compound & space group & theory & volume [Å³ per atom] & experiment \\
\hline
2H-gallium(III) arsenide & - & r2SCANh & 22.6 & GaAs (F-43m): volume 22.59 Å³/atom (diffraction) \\
MgIn2SiO4 & Cm & r2SCAN meta-GGA & 14.6 & - \\
scandium aluminate perovskite & - & HSEsol & 9.1 & volume 9.30 Å³/atom (283 K, diffraction) \\
BiReO5 & P-1 & rev-vdW-DF2 & 16.5 & - \\
CaWO4 & Pbcn & r2SCAN meta-GGA & 13.6 & CaWO4 (I41/a): volume 13.02 Å³/atom (298 K, diffraction) \\
Fe2Cr2O9 & C2/c & r2SCAN+U+rVV10 & 16.5 & - \\
MgCdPtO4 & P1 & r2SCAN meta-GGA & 12.2 & - \\
Mg2CdTe3 & Cmc21 & r2SCAN+rVV10 & 33.8 & - \\
TiCoGa5 & I4/mmm & r2SCAN meta-GGA & 15.1 & - \\
PdGe11O24 & C2 & r2SCANh & 9.1 & - \\
Ba2LaFe3O8 & P4/mmm & r2SCAN+U & 13.5 & - \\
NiPdAl2Si2 & P-4m2 & r2SCAN meta-GGA & 14.9 & - \\